Calculated properties

r2SCAN+D4 run on Ga2AlTe3 [C2/m] finished: V/N = 31 Å3/atom
HSE06 run on Mg3WO6 [R-3] finished: computed minimum direct energy gap = 4.99 eV, mass density = 5.38 g/cm^3, E_hull (compound itself excluded from the hull) = 25 meV per atom
r²SCAN run on orthorhombic La2O5Ti finished: lattice thermal conductivity along the most conductive direction at room temperature (BTE, r2SCAN) = 4.35 W/(m·K)
r2SCAN+DMFT at 600 K with a fixed double counting run on alpha-Co3Sn2 finished: light transmittance τv (metal film, thickness 10 nm, DMFT) = 24 %, Eg from paramagnetic DMFT optics = 0.0 eV, ∫σ_DMFT(ω)dω/∫σ_band(ω)dω for ħω below 0.5 eV = 100 %, DMFT-calculated linear absorption coefficient for 5000 nm light = 23.3 per μm, DMFT reflectance at 5000 nm = 80 %, solar absorptance αs of a planar surface (DMFT) = 45.7 %
r²SCAN run on GeIrS(010) [P2_1/c] finished: surface energy γ = 1.5 J m⁻²
AMSET without the carriers' screening of phonons (r2SCAN's bands fitted to HSE06's, with spin-orbit coupling) run on K2O2Pt [Immm] finished: POP share of the total hole scattering rate at 600 K (pure crystal) = 97 %, p-type power factor anisotropy at 600 K (AMSET, best-axis peak over worst-axis value at the same doping) = 115.3, p-type PF_max (AMSET, best axis, 600 K) = 8.8 μW/(cm K²), AMSET-predicted p-type electrical conductivity at a carrier density of 10¹⁹ cm⁻³ and T = 600 K = 1 S/cm, μh (p = 10¹⁹ cm⁻³, 600 K, AMSET) = 1 cm² V⁻¹ s⁻¹
Boltzmann equation in the hybrid HSE06 run on F6LiNiTl [P4_2nm] finished: mean phonon Γ/ω (HSE06, 300 K) = 8.5 %
r²SCAN run on As2CuYb [P4/nmm] finished: V/N = 18 Å3/atom [experiment: volume = 17.98 Å³/atom (diffraction)]
perturbation theory (r2SCAN) run on BrSbSr2 [R-3m], temperature: 900, bands: hse06, carriers: holes, doping: 19 finished: high-frequency dielectric constant ε∞ used in the AMSET calculation = 5.7
HSE06 run on O10Sn4Ti [P-1] finished: computed Eg = 3.8 eV
r²SCAN run on Ag2BaMg10 [Fmmm] finished: E_f = -0.1 eV per atom
r²SCAN run on ZnTa2O6 [P42/mnm], (100) surface finished: surface energy γ = 1.1 J m⁻²
HSE06+D3 run on RhPBr2 [P3m1] finished: net magnetization = 0.0 Bohr magnetons per atom
HSE06+D3 run on Pt2S3Tl [P-3m1], temperature: 300 finished: lattice thermal conductivity along the most conductive direction at room temperature from the Boltzmann transport equation with HSE06 = 4.32 W/(m·K), κL,avg (300 K, isotopically pure, BTE, HSE06) = 3.26 W/(m·K), four-phonon scattering rate normalized to the total rate for heat-carrying phonons at room temperature (BTE at the HSE06 level) = 8.1 %, phonon mean free path at which the normalized cumulative κL reaches 0.5 (BTE with HSE06, T = 300 K) = 22.0 nm, a-axis lattice thermal conductivity at room temperature (BTE, HSE06) = 4.32 W/(m·K), lattice thermal conductivity along the b axis at room temperature from the Boltzmann transport equation with HSE06 = 4.32 W/(m·K)
PBEsol run on delta-Al3FeSi2 [Pbcn] finished: electron-phonon resistivity at 300 K = 56 μΩ cm
Boltzmann equation in PET-MAD, on a structure that the potential relaxed and DFT didn't run on B2O8Si2Sr [Pnma], temperature: 300 finished: MLIP-BTE lattice thermal conductivity κL in the best-conducting direction at room temperature = 5.55 W/(m·K), κL along the lowest-κ direction at room temperature (MLIP, BTE) = 3.49 W/(m·K), MLIP-based Boltzmann-transport lattice thermal conductivity anisotropy (highest/lowest direction) at room temperature = 1.59, mean relative phonon linewidth at room temperature (BTE, machine-learning potential) = 1.35 %, ratio of coherences' conductivity κC to total lattice thermal conductivity at room temperature (Boltzmann equation, machine-learned force field) = 12.52 %, relative weight of the four-phonon channel in the scattering of phonons that carry heat, from MLIP-based Boltzmann transport at room temperature = 10.1 %
Boltzmann equation in r2SCAN, with Ba's mass set to 27 run on BT2 [C2], temperature: 300, mass of: Ba, mass: 27.0 finished: directionally averaged κL at room temperature from the r2SCAN phonon BTE with one element's mass altered = 3.57 W/(m·K), maximum directional κL at room temperature from the r2SCAN phonon Boltzmann transport equation with one element's mass modified = 3.92 W/(m·K), κ_lat along the lowest-conductivity axis (T = 300 K, BTE, r²SCAN, mass of one atomic species changed) = 3.03 W/(m·K), lattice thermal conductivity anisotropy κ_max/κ_min at room temperature with one element's mass changed (BTE, r2SCAN) = 1.29, direction-averaged κL at room temperature without isotope scattering (r2SCAN phonon BTE, modified atomic mass for one element) = 3.58 W/(m·K), mean phonon Γ/ω at room temperature (r2SCAN BTE, atomic mass of one species altered) = 3.41 %
Boltzmann equation in r2SCAN+rVV10 run on BeTe2Zn [P-4m2] finished: relative coherence contribution to the lattice thermal conductivity at room temperature (BTE, r2SCAN) = 0.19 %, κph anisotropy ratio (max/min, 300 K, r2SCAN-BTE) = 1.20, lattice thermal conductivity along the least conductive direction at room temperature (BTE, r2SCAN) = 18.85 W/(m·K), mean relative spectral width of the phonon modes at room temperature from Boltzmann transport theory at the r²SCAN level = 0.51 %, lattice thermal conductivity (κxx + κyy + κzz)/3 at room temperature (r2SCAN, BTE) = 21.36 W/(m·K), mean phonon thermal conductivity κph at room temperature and 20 nm grain size calculated using r2SCAN with van der Waals corrections = 4.08 W/(m·K)
r²SCAN run on thortveitite-type scandium digermanate finished: mass density = 4.20 g/cm^3, E_hull (compound itself excluded from the hull) = 11 meV per atom, cohesive energy = 6.01 eV per atom
Meep, on r2SCAN run on CaGePd [Imm2] finished: extinction ratio of the wire grid at 365 nm = 21.7 dB, WGP transmission T (λ = 365 nm) = 64 %
a calculation of the electrons' pair interaction (RPA screening on LDA's bands, with Morel-Anderson retardation) run on NiAs-type ScTe [P63/mmc] finished: renormalized Coulomb parameter μ* at a phonon frequency of 25 meV = 0.11
r²SCAN run on MgSe8V4 [F-43m] finished: modulus of rigidity = 31 GPa, Young's modulus E = 80 GPa
r²SCAN run on Cd4LiSr [P6/mmm] finished: modulus of rigidity = 14 GPa, Young's modulus E = 36 GPa
r²SCAN run on Ga2O6Sr3(21-31) [R-3m] (remark: may be polar) finished: surface energy γ = 1.0 J m⁻²
r2SCANh run on monoclinic copper germanium sulphide finished: net magnetization = 0.0 Bohr magnetons per atom
Boltzmann equation in r2SCAN run on mercuric molybdate [C2/c] finished: relative coherence contribution to the lattice thermal conductivity at room temperature (BTE, r2SCAN) = 6.71 %, ratio of the largest to the smallest principal lattice thermal conductivity at room temperature calculated with r2SCAN = 3.08, lowest directional κL at room temperature (r2SCAN) = 1.56 W/(m·K), r2SCAN average phonon linewidth-to-frequency ratio at room temperature = 2.3 %, lattice thermal conductivity (κxx + κyy + κzz)/3 at room temperature (r2SCAN, BTE) = 2.93 W/(m·K)
r²SCAN run on COTi4 [I-4m2] finished: modulus of rigidity = 103 GPa, Young's modulus E = 258 GPa
r²SCAN run on C3Cr2Nb2(001) [C2/m] finished: surface energy γ = 2.1 J m⁻²
r2SCAN+U run on CaFeNa3O4 [P-1] finished: mass density = 3.04 g/cm^3, E_hull (compound itself excluded from the hull) = 40 meV per atom
r²SCAN run on GaLaO6Te [P-31c] finished: bulk elastic modulus = 146 GPa
the Bethe-Salpeter equation for an X-ray absorption spectrum (on r2SCAN's bands) run on Ba3N2Sb2Sr3 [P6_3/mmc] finished: X-ray absorption cross section at the first maximum of the nitrogen K edge from the Bethe–Salpeter equation = 1.94 Mb
HSE06 run on Se4SnZr [P2/m] finished: V/N = 29 Å3/atom